How well do first-principles methods describe NaMgH3 (Pnma)?

Volume
- expt.: 11.38 Å³/atom (diffraction)
- expt.: 11.39 Å³/atom (diffraction)
- calculated, r²SCAN: 10.97 Å³/atom
- calculated, HSE: 11 Å³/atom
- calculated, GGA-PBE: 11.23 Å³/atom
- calculated, r²SCAN+rVV10: 10.88 Å³/atom
- calculated, HSE06+D3: 10.46 Å³/atom

Formation energy
- expt.: -145 kJ/mol, or -0.301 eV per atom (formation enthalpy, from hydrogen's equilibrium pressures)
- calculated, r²SCAN: -0.299 eV/atom
- calculated, r²SCAN+rVV10: -0.312 eV/atom
- calculated, HSE06+D3: -0.273 eV/atom
- calculated, GGA-PBE: -0.209 eV/atom
- calculated, HSE: -0.248 eV/atom